{"compound": "Ni3S", "space_group": "Cmcm, no. 63", "system": "(001)-plane biaxial strain: +3%", "method": "PET-OMat-S (machine-learned potential)", "strain energy [meV per atom]": 12.10, "mean in-plane stress σ∥ (positive = tensile) [GPa]": 5.124}
{"compound": "CaPt3Si", "space_group": "I4mm, no. 107", "method": "PET-OMat-S (machine-learned potential)", "Voigt–Reuss–Hill shear modulus [GPa]": 51.66, "VRH Young's modulus [GPa]": 137.5, "single-crystal elastic constant C11 [GPa]": 180.5, "single-crystal elastic constant C12 [GPa]": 107.5, "single-crystal elastic constant C13 [GPa]": 103.2, "single-crystal elastic constant C33 [GPa]": 237.1}
{"compound": "HfNbCGa", "space_group": "P63mc, no. 186", "system": "fixed HfNbCSn cell", "method": "PBEsol", "ab-plane electron-phonon resistivity at 300 K [μΩ-cm]": 32.64, "phonon-limited electrical resistivity ρc at 300 K [μΩ-cm]": 28.75, "electron-phonon coupling constant λ": 0.274, "average distance an electron travels between collisions at 300 K [nm]": 8.254}
{"compound": "BaOsO3", "space_group": "Pm-3m, no. 221", "system": "under 12 GPa", "method": "BEEF-vdW", "remark": "without LO-TO splitting", "highest optical phonon frequency at Γ [cm⁻¹]": 620}
{"compound": "ZnN2F2", "space_group": "C2/m, no. 12", "method": "vdW-DF2", "calculated band gap [eV]": 4.44}
{"compound": "HgMg3Se3Te", "space_group": "P3m1", "system": "+1.2% biaxial strain in the (11-20) plane", "method": "PBEsol+D3", "strain energy [meV per atom]": 1.773, "mean in-plane stress σ∥ (positive = tensile) [GPa]": 0.671}
{"compound": "AgCd2AlTe4", "space_group": "I-42m, no. 121", "system": "under 1.5 GPa", "method": "HSE06", "remark": "doubtful: two programs disagree under PBEsol", "cell length c [angstrom]": 12.46}
{"compound": "CdZn3SiO6", "space_group": "R3m, no. 160", "method": "r2SCAN", "volume per atom [Å^3/atom]": 11.3}
{"compound": "BiGaO3", "space_group": "R-3, no. 148", "method": "HSE06+D3(BJ)", "remark": "without LO-TO splitting", "highest optical phonon frequency at Γ [cm⁻¹]": 735}
{"compound": "rock-salt ZnO", "experimental value": "ZnO (P63mc): highest zone-centre phonon 551.7 cm⁻¹ (single crystal, 10 K, inelastic neutron scattering)", "method": "AM05", "remark": "without LO-TO splitting", "highest optical phonon frequency at Γ [cm⁻¹]": 237}
{"compound": "LaCu2Ga3", "space_group": "P6/mmm", "method": "r2SCAN+SOC", "density of states within about 0.2 eV of the Fermi energy [states/eV per atom]": 0.282}
{"compound": "L12 Ni3Al", "system": "(110) biaxial strain, ε∥ = +3.6%, ε⊥ = 0", "method": "SevenNet-l3i5 (machine-learned potential)", "remark": "without LO-TO splitting", "highest optical phonon frequency at Γ [cm⁻¹]": 285}